Computed values

Compound & Symmetry & System & Theory & Result & lab value \\
\hline
In₃Al₂P₂Sb₃ & R3m, No. 160 & +3% biaxial strain in the (0001) plane & PBEsol0 & calculated lowest direct bandgap 0.953 eV; energy relative to the unstrained structure 19.55 meV/atom; mean in-plane stress (negative in compression) 3.564 GPa & - \\
Ba₃Al₂MoO₉ (barium aluminum molybdenum oxide) & P3̄m1, No. 164 & - & B3LYP+SOC & calculated lowest direct bandgap 3.671 eV & - \\
K₂Na₂OSe & P4mm, No. 99 & +1.6% biaxial strain in the (100) plane & vdW-DF-cx & calculated lowest direct bandgap 1.754 eV & - \\
InGa₄As₄P & Imm2, No. 44 & - & TASK & calculated lowest direct bandgap 1.432 eV & - \\
bismuth orthoniobate & I4₁/amd, No. 141 & - & DD-PBE0 & calculated lowest direct bandgap 4.721 eV & BiNbO4 (P-1): band gap = 3.36 eV (powder, diffuse reflectance) \\
BaCdW₂O₈ (barium cadmium tungsten oxide) & I4̄m2, No. 119 & - & DFT (LDA) & calculated lowest direct bandgap 2.875 eV & - \\
La₆MoO₁₂ (lanthanum molybdenum oxide) & R3̄, No. 148 & -0.75% biaxial strain in the (10-10) plane & DFT-HSE06 & calculated lowest direct bandgap 3.732 eV & - \\
Li3MoS3F3 & R3 & - & BEEF-vdW & calculated lowest direct bandgap 0.982 eV & - \\